Simulation summary

At the DFT-r2SCAN level, CoNi3Si8 (No. 221) shows a G of 86 GPa and a modulus of elasticity of 222 GPa. According to r2SCAN+rVV10, Hf3O2S4 (No. 12) has a G of 36 GPa and a modulus of elasticity of 95 GPa. At the DFT-r2SCAN level, Cu3Ge2LiO6 (No. 167) shows a G of 69 GPa and a modulus of elasticity of 180 GPa. At the r2SCAN+rVV10 level, AgAlHg2Te4 (No. 7) shows a G of 15 GPa and a modulus of elasticity of 39 GPa. At the DFT-r2SCAN level, TaNbO4 (Cmmm) shows a G of 107 GPa and a modulus of elasticity of 283 GPa. According to DFT-PBEsol, cubic O3SrV has a G of 120 GPa and a modulus of elasticity of 300 GPa. In the lab, it shows a shear modulus of 90 GPa and a Young's modulus of 224 GPa. At the DFT-r2SCAN level, MgZnGe2As4 (I-4) shows a G of 35 GPa and a modulus of elasticity of 89 GPa. At the r2SCAN+rVV10 level, BaCd4Se2S3 (P-4m2) shows a G of 18 GPa and a modulus of elasticity of 49 GPa. At the r2SCAN+rVV10 level, Ba3Sr3Ag4Te14 (P-3) shows a G of 13 GPa and a modulus of elasticity of 36 GPa. According to DFT-r2SCAN, B4CLuTi2 (No. 166) has a G of 220 GPa and a modulus of elasticity of 498 GPa. According to DFT-r2SCAN, N8Nb3TiY2 (No. 8) has a G of 150 GPa and a modulus of elasticity of 372 GPa. According to DFT-PBEsol, LaNi2CuZn2 (Cmmm) has a G of 44 GPa and a modulus of elasticity of 117 GPa. At the r2SCAN+rVV10 level, AsO4Sb (No. 11) shows a G of 21 GPa and a modulus of elasticity of 53 GPa. According to r2SCAN+rVV10, zinc tin nitride (No. 26) has a G of 70 GPa and a modulus of elasticity of 182 GPa. According to r2SCAN+rVV10, chalcopyrite lithium indium telluride (No. 122) has a G of 12 GPa and a modulus of elasticity of 30 GPa. According to DFT-r2SCAN, C4Nb3OZr2 (No. 166) has a G of 164 GPa and a modulus of elasticity of 405 GPa. At the r2SCAN+rVV10 level, Ba2Se2Te2Zr (No. 55) shows a G of 22 GPa and a modulus of elasticity of 55 GPa. At the r2SCAN+rVV10 level, CuPtCl4 (Pbam) shows a G of 8 GPa and a modulus of elasticity of 21 GPa. According to r2SCAN+rVV10, AtAu (No. 216) has a G of 3 GPa and a modulus of elasticity of 10 GPa. According to DFT-PBEsol, CdN6Zr4 (No. 12) has a G of 100 GPa and a modulus of elasticity of 252 GPa. At the DFT-r2SCAN level, Bi2CsInSb2 (No. 62) shows a G of 12 GPa and a modulus of elasticity of 30 GPa. At the DFT-r2SCAN level, Na4Au2O (P4/nmm) shows a G of 24 GPa and a modulus of elasticity of 62 GPa. At the DFT-r2SCAN level, Cu3Sn (No. 139) shows a G of 41 GPa and a modulus of elasticity of 112 GPa. Measurements on Cu3Sn (Pmmn) find a shear modulus of 41.69 GPa (293 K, from Young's modulus and Poisson's ratio measured in compression). Measurements on Cu3Sn (phase not stated) find a Young's modulus of 134 GPa. According to DFT-r2SCAN, BiPSn4Te4 (No. 160) has a G of 17 GPa and a modulus of elasticity of 43 GPa.